Simulation summary

Q: What does r²SCAN give for a (010)-oriented CaZrSi2 surface in Amm2 (10.2 Å slab) (remark: doubtful: it includes the strain energy of another functional's geometry)?
A: The specific surface energy is 1.61 J/m^2.

Q: What does GGA-PBE give for NaSi2N3 in Cmc2_1 (remark: doubtful: it includes the strain energy of another functional's geometry)?
A: The formation energy from the elements is -1.05 eV atom⁻¹.

Q: What does PBE0@PBE give for MgZnTe2 in P3m1?
A: The theoretical band gap is 2.71 eV.

Q: What does PBE0 give for Ti at the Sn position (next to 2 S and 4 Se) in SnSSe in C2 (substituted fraction x = 1/8)?
A: The theoretical largest spacing between adjacent energy levels near the Fermi level is 1.805 eV and the theoretical HOMO-LUMO gap is 1.805 eV.
In experiments on SnSSe (alloy, P-3m1), the band gap is 1.59 eV (nanostructure, diffuse reflectance).

Q: What does PET-MAD-S 1.6+D3(BJ) (machine-learned potential) give for Cs2Pb2BrCl5 in I4/mmm (remark: doubtful: the cell and its end members may not have kept one structure)?
A: The excess enthalpy over a mechanical mixture of Pm-3m CsPbBr3 and Pm-3m CsPbCl3 is 0.786 meV per atom.

Task: estimate the GGA-PBEsol result for Zr3HfO8 in P-4m2.
Answer: theoretical largest spacing between adjacent energy levels near the Fermi level 4.074 eV and theoretical HOMO-LUMO gap 4.074 eV

Task: estimate the LDA result for MoSSe in Pm (remark: doubtful).
Answer: electron band mass 0.53 m0

Task: estimate the revPBE result for Zr at the Y position in YSc2In2N5 in R3m (substituted fraction x = 1/4) (remark: doubtful: it includes the strain energy of another functional's geometry).
Answer: ΔE_sub 0.10 eV

Task: estimate the GGA-PBEsol result for a (0001)-oriented beta-Si3N4 surface (7.3 Å slab).
Answer: ionization energy 5.73 eV

Q: What does PET-OMat-S (machine-learned potential) give for a neutral Sn-on-Si antisite (site 3 of 4) in SnSi4C3Ge2 in P3m1 (relative to the pure elements, supercell of 30 atoms)?
A: The defect formation enthalpy ΔH_f is 0.03 eV.

Task: estimate the GGA-PBEsol result for TaWSi4 in Cmmm.
Answer: unit-cell parameter a 4.572 angstrom, b 7.969 angstrom, c 4.570 angstrom, theoretical density 9.516 g/cc, ⟨d_NN⟩ 2.642 angstrom and shortest interatomic contact 2.642 angstrom

Q: What does vdW-DF-C09 give for O at the N position in a sheet of BN (substituted fraction x = 1/16)?
A: The net spin magnetic moment per cell is 1 μB and the maximum spin magnetic moment on a single atom is 0.088 μB.

Task: estimate the r²SCAN result for the neutral O interstitial in SnSi4 in Cm (supercell of 30 atoms, under silicon-rich conditions) (remark: doubtful: it includes the strain energy of another functional's geometry).
Answer: defect formation enthalpy ΔH_f -3.30 eV

Task: estimate the HSE06@PBE result for a (11-20)-oriented In3P2As surface in P3m1 (8.4 Å slab).
Answer: theoretical smallest direct gap 1.701 eV

Task: estimate the SevenNet-0 (machine-learned potential) result for a (100)-oriented B11 TiAg surface (10.2 Å slab).
Answer: specific surface energy 1.42 J/m^2

Q: What does r²SCAN give for a (100)-oriented PdNiGe2 surface in Pmn2_1 (5.2 Å slab)?
A: The average DOS within approximately ±0.2 eV of the Fermi level is 0.411 states/eV per atom.